Computed values

## monoclinic GeHf2O6 (C2)
PBEsol results
remark: doubtful: it includes the strain energy of another functional's geometry
E_form: -2.8 eV/atom

## trigonal GaSc2N3 (P-3m1)
PBE results
G_VRH: 103.7 GPa
aggregate Young's modulus Y (VRH): 265.2 GPa
elastic stiffness constant C11: 392.4 GPa
elastic stiffness constant C12: 123.2 GPa
elastic stiffness constant C13: 89.54 GPa

## trigonal Hf2SSe3 (P3m1)
PBE+D3(BJ) results
elastic stiffness constant C33: 44.90 GPa
elastic stiffness constant C44: 13.41 GPa

## CuCd (Pm-3m), +1.5% biaxial strain in the (001) plane, other dimensions held
r2SCAN results
density of electronic states g(E) within roughly 0.2 eV on either side of the Fermi level: 0.254 states/eV per atom
mean Fermi speed: 14.47 10⁵ m/s
energy difference ΔE with respect to the unstrained lattice: 4.895 meV per atom
direction-averaged in-plane stress σip (positive for tension): 3.083 GPa

## orthorhombic SnCuAg2 (Pmm2), uniaxial strain ε = -0.5% along [001]
PET-OMat-S (machine-learned potential) results
energy difference ΔE with respect to the unstrained lattice: 0.029 meV per atom
axial stress under uniaxial loading (tensile positive): -0.068 GPa

## hexagonal SbVS4 (P-6m2)
rVV10 results
magnetization M: 0.2 μ_B/atom

## orthorhombic SnSiGe2 (Fmm2), +3% equibiaxial strain in (001)
optB88-vdW results
density of electronic states g(E) within roughly 0.2 eV on either side of the Fermi level: 0.095 states/eV per atom
energy difference ΔE with respect to the unstrained lattice: 13.69 meV per atom
direction-averaged in-plane stress σip (positive for tension): 2.436 GPa

## triclinic silver lead pyrophosphate (P-1), uniaxial strain ε = -3% along [100]
HSE06@PBE results
calculated direct gap Eg,dir: 3.720 eV

## tetragonal TaVO4 (P-4m2)
rev-vdW-DF2 results
mean atomic volume: 10 Å³/atom

## monoclinic Sc2GeSiO7 (Cm), lattice parameters set to In2GeSiO7 values
PBEsol0 results
calculated direct gap Eg,dir: 6.946 eV

## monoclinic GeSi5 (P2/m), 1 GPa
PBEsol results
hole conductivity effective mass (directional harmonic mean): 0.204 m_e

## monoclinic AlGaP2 (Cm)
PBEsol results
calculated density: 3.247 g/cc
mean distance to the closest neighbouring atom: 2.358 Å
unit cell dimension a: 14.30 Å
unit-cell parameter b: 3.849 Å
lattice constant c: 6.659 Å
conventional-cell β: 117.7 °

## Sb2OTe2, 2D sheet, in-plane strain: -0.75%, biaxial
PBE+D3(BJ) results
hole conductivity effective mass (directional harmonic mean): 0.461 m_e

## monoclinic Y2GeSiO7 (Pm)
PBEsol results
calculated direct gap Eg,dir: 4.107 eV

## orthorhombic Sn3C2Ge (Imm2)
PET-OMat-S (machine-learned potential) results
θD from elastic constants: 333.4 K

## tetragonal Al5Ag2Mn3 (P4/mmm)
PBEsol results
magnetization M: 0.6 μ_B/atom

## tetragonal ZrHfSr2O6 (P4/mmm), 5 GPa
PBEsol results
CBM effective mass: 0.48 m_e

## trigonal tellurium
PBE+D3(BJ) results
remark: doubtful
G_VRH: 25.82 GPa
aggregate Young's modulus Y (VRH): 63.53 GPa
elastic stiffness constant C11: 60.16 GPa
elastic stiffness constant C12: 13.10 GPa
elastic stiffness constant C13: 35.23 GPa
elastic stiffness constant C33: 89.75 GPa
experimental value: shear modulus 16 GPa (trigonal), Young's modulus 41.369 GPa, C11 32.7 GPa (trigonal, single crystal), C12 8.6 GPa (trigonal, adiabatic), C13 24.9 GPa (single crystal), C33 70.8 GPa (single crystal)

## tetragonal Si2CGe (P-4m2), (001) biaxial strain, ε∥ = +2%, ε⊥ = 0
GFN1-xTB (tight binding) results
calculated band gap: 0.0 eV

## In3Ga2Al2As7 (R3m), +0.5% biaxial strain in the (0001) plane
LDA results
calculated band gap: 0.0 eV

## WMoS4, sheet, +0.75% biaxial strain in its plane
RPBE results
valence band maximum below the vacuum level: 5.6 eV

## GeSb2SeTe3, 2D sheet, in-plane uniaxial ε = +1.2%, ⊥ shortest lattice translation
PBEsol results
energy difference ΔE with respect to the unstrained lattice: 0.806 meV per atom
uniaxial stress (tension positive): 0.995 N/m

## orthorhombic VZrN (Pmn21)
r2SCAN results
calculated band gap: 0.0 eV

## rhombohedral NaSbTe2 (R-3m), uniaxial strain ε = +3.6% along [0001]
CHGNet 0.3.0 (machine-learned potential) results
remark: without LO-TO splitting
highest optical phonon frequency at Γ: 108 1/cm

## monoclinic CdCaCl4 (C2/m)
PBEsol+D3 results
wavenumber of the lowest-lying optical phonon at the Brillouin zone centre (negative if imaginary): 51.55 1/cm

## gallium nitride, uniaxial strain ε = -1% along [1-100]
PBEsol results
energy difference ΔE with respect to the unstrained lattice: 1.060 meV per atom
axial stress under uniaxial loading (tensile positive): -2.897 GPa

## rhombohedral NaHV2O6 (R3)
PET-MAD-S 1.6 (machine-learned potential) results
wavenumber of the lowest-lying optical phonon at the Brillouin zone centre (negative if imaginary): -1512 1/cm

## orthorhombic indium monotelluride (Pnnm)
LDA results
mean atomic volume: 29 Å³/atom
experimental value: InTe (Fm-3m): volume 29.22 Å³/atom (diffraction)

## rhombohedral HfSiC2 (R3m), 6 GPa
HSE06@PBE results
calculated band gap: 2.1 eV

## orthorhombic GaAlPAs (Pmc21), 2 GPa
GFN1-xTB (tight binding) results
mean atomic volume: 22 Å³/atom

## orthorhombic Zn5Cd3 (Pmm2)
r2SCAN results
density of electronic states g(E) within roughly 0.2 eV on either side of the Fermi level: 0.243 states/eV per atom

## rhombohedral Nb2LiNaO6 (R3)
PBEsol results
mean atomic volume: 11 Å³/atom